Simulation summary

Sc₂InAl₃Cu₃O₁₂ (Cm, #8) / r2SCAN / volume: 10.9 Å³/atom
Al₂NP (P3m1, #156) / AM05 / volume: 15.1 Å³/atom
ThCr2Si2-type SrPd₂Sb₂ (I4/mmm, #139), under biaxial strain of -0.75% in the (001) plane / PET-MAD-S 1.6 (machine-learned potential) / volume: 23.6 Å³/atom
InSn (Pm3̄m, #221) / rev-vdW-DF2 / volume: 28.4 Å³/atom
WN (P63mc) / PBE / volume: 11.9 Å³/atom; vs experiment: WN (P-6m2): volume 10.23 Å³/atom (diffraction)
ordered TaMoS₃.₅Se₀.₅ (P3m1, #156) / PBE+D3(BJ) / volume: 18.4 Å³/atom
KHV₂O₆ (R3, #146) / vdW-DF-C09 / volume: 12.3 Å³/atom
AlBN2 (P3m1), at 6 GPa / rev-vdW-DF2 / volume: 7.6 Å³/atom